DFT results

Within DFT (PBE), Sn2GePb(11-20) [P3m1] (9.0 Å film) (remark: doubtful) is found to have a DOS within ~0.2 eV of EF of 0.313 states/eV per atom.
KNi2Se2(1 0 0) [I4/mmm] (3.9 Å film) was studied in BLYP, where its surface energy per unit area equals 0.24 J/m^2.
CaBe2Ge2(1 0 0) [P4/nmm] (6.0 Å film) was studied in r²SCAN+D3(BJ), where its workfunction equals 4.24 eV.
Within PET-OMat-S (machine-learned potential), cubic Sr2NiWO6 [Fm-3m] is found to have a mean atomic volume of 12.8 Å³/atom. Experimentally, Sr2NiWO6 (I4/m) has a volume of 12.22 Å³/atom (diffraction).
Within DFT (LDA), HfSnS4 [Imma] (remark: doubtful: it includes the strain energy of another functional's geometry) is found to have an E_f of -1.03 eV atom⁻¹.
Within RPBE, As substituting for O (next to 2 Hf) in Ba2HfZrO6 [P4/mmm] (1 in 18) is found to have a computed energy gap between occupied and unoccupied states of 0.000 eV.
Within DFT (PBEsol), a neutral N monovacancy (site 8 of 8) in GeSi2N4 [Pm] (28-atom cell) is found to have an average outward relaxation of the first-neighbor shell around the defect of -0.061 angstrom and a maximum host-atom displacement of 0.124 angstrom.
zinc blende GaBi(1 1 0) [F-43m] (13.4 Å film) was studied in DFT (PBEsol), where its surface energy per unit area equals 0.42 J/m^2.